Compound, Symmetry, System, observed, Functional, Remark, Result
Mn₂Au₅, C2/m, "(100) facet, d_slab = 9.0 Å", -, GGA-PBEsol, -, mean distance to the closest neighbouring atom 2.728 Å; slab thickness between the outermost nuclei 8.058 Å; separation of the closest pair of atoms 2.683 Å
FeB-type titanium monosilicide, Pnma, "(010) facet, d_slab = 3.6 Å", -, GGA-PBE, -, mean distance to the closest neighbouring atom 2.489 Å; slab thickness between the outermost nuclei 2.117 Å; separation of the closest pair of atoms 2.400 Å
VTaC2, R-3m, "(10-10) surface, 3.5 Å film", -, LDA, -, mean distance to the closest neighbouring atom 2.018 Å; slab thickness between the outermost nuclei 2.173 Å; separation of the closest pair of atoms 1.968 Å
GaAl2As2Sb, P3m1, "(11-20) surface, 8.3 Å film", -, GGA-PBEsol, -, mean distance to the closest neighbouring atom 2.481 Å; slab thickness between the outermost nuclei 7.262 Å; separation of the closest pair of atoms 2.436 Å
trilithium bismuthide, P6₃/mmc, "(0001) facet, d_slab = 4.2 Å", -, GGA-PBEsol, -, mean distance to the closest neighbouring atom 2.670 Å; slab thickness between the outermost nuclei 2.590 Å; separation of the closest pair of atoms 2.590 Å
PbSi₅, P3m1, "(112̄0) facet, d_slab = 6.0 Å", -, GGA-PBEsol, -, mean distance to the closest neighbouring atom 2.380 Å; slab thickness between the outermost nuclei 5.043 Å; separation of the closest pair of atoms 2.281 Å
C14 HfAl₂, -, "(101̄0) facet, d_slab = 13.6 Å", -, GGA-PBE, -, mean distance to the closest neighbouring atom 2.736 Å; slab thickness between the outermost nuclei 12.63 Å; separation of the closest pair of atoms 2.477 Å
RuNiSi₂, P2₁, "(001) facet, d_slab = 4.6 Å", -, GGA-PBEsol, -, mean distance to the closest neighbouring atom 2.351 Å; slab thickness between the outermost nuclei 2.948 Å; separation of the closest pair of atoms 2.313 Å
cadmium silicon diarsenide, R3m, "(112̄0) facet, d_slab = 4.2 Å", -, GGA-PBE, -, mean distance to the closest neighbouring atom 2.386 Å; slab thickness between the outermost nuclei 3.186 Å; separation of the closest pair of atoms 2.301 Å
beta-Sn, I41/amd, "(001) surface, 4.0 Å film", -, GGA-PBE, -, mean distance to the closest neighbouring atom 2.986 Å; slab thickness between the outermost nuclei 3.023 Å; separation of the closest pair of atoms 2.962 Å
zirconium(IV) chloride, P2/c, -, "a = 6.361, b = 7.407, c = 6.256 Å (X-ray diffraction, on the paper's own axes)", PBE+D3(BJ), doubtful, mean distance to the closest neighbouring atom 2.392 Å; a 6.297 Å
WSSe, R3m, "isolated sheet, 2L", -, PBE+D3(BJ), -, mean distance to the closest neighbouring atom 2.454 Å; separation of the outermost nuclei along the surface normal 9.518 Å; mean interlayer d-spacing 6.258 Å